Computed values

With LDA, we obtain for a Hg₂AsI(112̄0) slab in R3m (8.9 Å thin film) a conduction band minimum below the vacuum level of 4.27 eV. With PBE+D3, we obtain for a sheet of BiSbTe3 in P2/m (2 layers) a conduction band minimum below the vacuum level of 3.80 eV. With r2SCAN, we obtain for AlBP₂ in P4̄m2 (remark: doubtful) a total (electronic + ionic) dielectric constant of 10.1. In the lab, bulk WMoSe4 (alloy, P63/mmc) shows a smallest direct gap of 1.6 eV (80 K, reflectance). With LDA, we obtain for a sheet of WMoSe4 in C2/m (2 layers) a calculated min. direct gap of 1.423 eV. Calculations on a diamond-cubic germanium(111) slab (13.1 Å layer with hydrogen surface passivation) with PET-OMat-S (machine-learned potential) yield a surface energy referenced to the bulk and molecular H₂ of 0.227 J m-2. Calculations on the (100) surface of NaLiC2 in Imm2 (8.1 Å film) with HSE06@PBE yield a conduction band minimum below the vacuum level of 0.76 eV. When PtBi2 (Pa-3) is measured, the volume is 25.08 Å³/atom (diffraction). Calculations on pyrite-type platinum dibismuthide in Pa3̄ with PBEsol yield an atomic volume of 25.2 Å3/atom. Experimentally, Ag (Fm-3m) has a mean surface energy of 1.14 J/m² (crystal-vapour). With SCC-DFTB (tight binding), we obtain for a fcc silver(001) slab (6.1 Å thin film) a surface energy γ of 1.25 J m-2.